DFT results

We ran PBEsol on monoclinic Pt2S2SeTe(0 1 0) in Cm (d_slab = 7.5 Å) and found that its work function is 5.1 eV. When MnP-type palladium monosilicide(1 0 0) (d_slab = 8.4 Å) is calculated with PBEsol, the work function is 4.8 eV. We ran PBEsol on orthorhombic WTi(1 0 0) in Cmmm (d_slab = 6.3 Å) and found that its work function is 3.9 eV. We ran PBE+D2 on an ultrathin sheet of 2H-niobium(IV) sulfide in P6_3/mmc (number of layers: 1) and found that its work function is 6.0 eV. When orthorhombic TiNb3O8(0 1 0) in Cmmm (d_slab = 3.5 Å) is calculated with r²SCAN, the work function is 5.3 eV. We ran optB86b-vdW on tetragonal Ni2CeSiGe(1 0 0) in I4mm (d_slab = 4.1 Å) and found that its work function is 4.1 eV. We ran PBE+D3(BJ) on an ultrathin sheet of hexagonal VPBr in P6_3mc (2 layers thick) (remark: doubtful) and found that its work function is 4.1 eV. When the (11-20) surface of Ag2PdSn in P3m1 (4.6 Å film) is calculated with PBEsol, the work function is 4.5 eV. We ran r²SCAN on monoclinic Mo3WTa(0 1 0) in Cm (d_slab = 6.7 Å) and found that its work function is 4.8 eV. When orthorhombic CoVSi(0 1 0) in Pnma (d_slab = 3.6 Å) is calculated with r²SCAN, the work function is 4.7 eV. We ran PBE on rhombohedral AlCuLi2As2(11-20) in R3m (d_slab = 6.2 Å) and found that its work function is 3.9 eV. We ran r2SCAN+rVV10 on a substitutional nitrogen atom in a sheet of C (carbon) (substitution level 1/32) (remark: doubtful) and found that its work function is 3.5 eV. When the (1 0 0) surface of tetragonal Pd4S (tetrapalladium sulfide) in P-42_1c (d_slab = 7.7 Å) is calculated with r²SCAN, the work function is 5.0 eV. We ran PBEsol on the (100) surface of Ti2Co4AgAl in Cmmm (15.1 Å film) and found that its work function is 4.5 eV. When cubic NiAl3(1 1 1) in Pm-3m (d_slab = 6.7 Å) is calculated with PBEsol, the work function is 4.2 eV. When the (110) surface of NaBi in P4/mmm (14.4 Å film) is calculated with PBEsol, the work function is 3.2 eV. When anti-CdCl2-type yttrium hypocarbide(11-20) (d_slab = 5.4 Å) is calculated with r²SCAN, the work function is 3.0 eV. In experiments on Y2C (R-3m), the work function is 2.9 eV (polycrystal, photoelectron spectroscopy). We ran PBE on orthorhombic Ni2MnScP2(0 1 0) in Pmc2_1 (d_slab = 13.7 Å) and found that its work function is 2.7 eV. We ran PBEsol on a (010)-oriented film of FeCo (roughly 8 Å in thickness, corresponding to a {110} face of the cubic parent) and found that its work function is 5.1 eV. When the (11-20) surface of NiFe in P-6m2 (6.3 Å film) is calculated with PBE, the work function is 4.3 eV. When orthorhombic MoWN2(1 0 0) in Imm2 (d_slab = 8.6 Å) is calculated with LDA, the work function is 4.5 eV. We ran PBE on hexagonal W2TaN3(11-20) in P-6m2 (d_slab = 4.4 Å) and found that its work function is 4.2 eV. We ran r²SCAN on the (11-20) surface of MoRu in P-6m2 (5.5 Å film) and found that its work function is 4.4 eV. When the (001) surface of Ti2N in I41/amd (4.4 Å film) is calculated with LDA, the work function is 3.6 eV.